Calculated properties

Formula  Space group  Case  Functional  Remark  Theoretical energy gap [eV]  observed
NaScPb2O6  R3  +1% biaxial strain in the (10-10) plane  WC  -  1.0  -
trigonal ordered CaHg0.5Zn1.5O3  P3m1  -  PBEsol  doubtful: the gap is so narrow that the bands may be crossed or inverted  0.1  -
orthorhombic Ca3GeO  Imma  +2.25% equibiaxial strain in (001)  WC  doubtful: the gap is so narrow that the bands may be crossed or inverted  0.1  unstrained Ca3GeO (Imma): band gap 0.8 eV (powder, diffuse reflectance)
tetragonal HgNi2FeN  P4/mmm  -  HSE12s  doubtful  0.0  -
Sc5YN6  P2/m  -  HSE06  -  0.9  -
tetragonal ordered Ge0.125Si0.875C  P-4m2  same cell size and shape as SnSi7C8  DD-RSH-CAM  -  2.5  -
monoclinic Cd3PBrI2  Pm  under uniaxial strain of +1.5% in the [010] direction, other dimensions fixed  PBEsol  -  1.3  -
monoclinic CaAs3  C2/m  -  MS0  -  0.0  CaAs3 (triclinic CaP3-family structure, P-1): band gap 0.16 eV (single crystal, 10 K, ARPES)
permingeatite (Cu3SbSe4)  -  -  HSE06  doubtful  0.3  band gap 0.3 eV (direct, approximate)
delafossite silver aluminate  R-3m  pressure: 3 GPa  TASK  -  2.4  AgAlO2 (3-layer polytype, R-3m) at ambient pressure: band gap 3.2 eV (powder, diffuse reflectance)
monoclinic BeMg2S3  Cc  -  SCAN0  -  5.4  -
rhombohedral Ga4In3P6As  R3m  -  SCAN  -  1.0  -
stannite-type copper cadmium tin selenide  -  -  HSE06  -  0.6  band gap 0.9 eV
In5P3Sb2  I-4m2  -  M06  -  0.6  -
NiAs-type magnesium telluride  P63/mmc  -3% equibiaxial strain in (11-20)  HISS+SOC  -  1.5  unstrained MgTe (phase not stated): band gap 3.49 eV
orthorhombic BeHg4S4Te  Imm2  -  PBEsol  -  0.0  -
orthorhombic In3CuLa4  Pmm2  -1% strain applied along the [010] axis  HISS+SOC  -  0.0  -
rhombohedral In4ZnSb4S  R3m  -  r²SCAN  -  0.0  -
monoclinic YSeO3F  P21/m  +1.5% strain applied along the [100] axis  LDA  -  4.0  -
monoclinic ordered ZrSe1.75S0.25  Cm  -  r²SCAN+D3(BJ)  -  0.7  -
tetragonal GaZnAgTi  P4mm  -  PBEsol  -  0.0  -
rhombohedral AlIn4N2Sb3  R3m  -  LDA  -  0.0  -
wurtzite beryllium oxide  P63mc  -1.5% strain applied along the [0001] axis  TASK  -  10.0  unstrained BeO (P63mc): band gap 10.6 eV
cubic In2Au  Fm-3m  +1.5% strain applied along the [110] axis  optB88-vdW  -  0.0  unstrained In2Au (Fm-3m): band gap 0 eV (a metal, no gap)
zinc-blende AlAs  F-43m  at 1.5 GPa  PBE0@PBE  -  2.7  AlAs (cubic, F-43m) at ambient pressure: band gap 2.16 eV (indirect)
In2Al3P5  R3m  on the lattice of In2Al3As5  HSE06  -  1.9  -
tetragonal Na2RbSbO4  I-42m  -  LDA  -  2.6  -
La4Ag2O  I4/mmm  on the lattice of La4Cu2O  HSE06  -  0.0  -
orthorhombic YGe3  Cmcm  -  rev-vdW-DF2  -  0.0  -
cubic RuMnTa2  Fm-3m  -  r²SCAN  -  0.0  -
Cs2HgPbSe4  I-4  -  DD-r²SCANH  -  1.5  -
monoclinic Ba4Se3SI4  C2  -  HSE06  -  1.8  -